SevenNet-l3i5 (machine-learned potential) gives orthorhombic calcium titanium trioxide (space group Pnma) a volume of 11 Å^3/atom. Experimentally, it has a volume of 11.18 Å³/atom (diffraction).
PET-OMat-S (machine-learned potential) gives Ir4NiPd3Ge3Si5 (space group Pm) a K0 of 164 GPa.
PBEsol predicts that HfTi2N3 (space group I4/mmm) has an a of 3.059 Å and a lattice constant c of 12.98 Å.
r²SCAN+D3(BJ)-ATM predicts that Ru₂B₃ (space group P6₃/mmc) has a volume of 9 Å^3/atom. In experiments on it, the volume is 9.36 Å³/atom (diffraction).
MACE-MPA-0 (machine-learned potential) predicts that LaScTa₂O₈ (space group Cm) has a formation energy per atom of -3.3 eV per atom.
PBE gives a silicon-for-gallium substitution (Si_Ga) in rhombohedral lanthanum gallium oxide (space group R3̄c) (1-in-6 replacement) an a of 5.577 Å, a lattice constant c of 13.59 Å, an average nearest-neighbor distance at the 6-coordinate dopant site of 1.845 Å and a change in cell volume per atom of -0.038 %.
PBEsol gives ditantalum pentoxide (space group Pmmn) a computed electronic band gap of 2.2 eV. In experiments on Ta2O5 (phase not stated), the band gap is 4.0 eV (approximate).
PBEsol predicts that a neutral hydrogen interstitial (Hᵢ) in In₂GaAlO₆ (space group R3) (40-atom supercell) has a maximum host-atom displacement of 0.390 Å.
r2SCAN predicts that the (100) facet of O'3-sodium nickel dioxide (space group C2/m) (7.5 Å thick) (remark: doubtful: the cell's symmetry or starting geometry may have kept it from a lower structure) has a γ_surf of 1.5 J/m^2.
rSCAN predicts that ordered Al₀.₅In₀.₅ (space group P4/mmm) (remark: doubtful: the cell and its end members may not have kept one structure) has a mixing enthalpy (reference states: Al and In, both in space group Fm3̄m) of 202.6 meV per atom.
PBEsol predicts that a beryllium-for-gallium substitution (Be_Ga) (site 1 of 3) in In₂Ga₃AsN₄ (space group P1) (1-in-9 replacement) has a substitution energy of 0.7 eV.
PBE predicts that Mn₂Ru₃ (space group Immm) (remark: not the ground state) has a computed electronic band gap of 0.0 eV.
PBEsol gives substitutional gold (Au_Ag) in face-centered cubic metallic silver (1-in-27 replacement) (remark: doubtful: the k-mesh, or the interpolation on it, may be too coarse) an electronic DOS in a window of about ±0.4 eV centered on the Fermi energy of 0.305 states/eV per atom.
PBE gives a vanadium-for-silicon substitution (3-fold site) in Si₂CGe (space group R3m) (1-in-14 replacement) (remark: doubtful) a substitution energy of -0.7 eV.
revTPSS gives HfTiGe₂Si₂ (space group F222) a volume of 16 Å^3/atom.
PBE gives the (100) facet of MnP-type palladium monosilicide (8.4 Å thick) a work function Φ of 4.8 eV.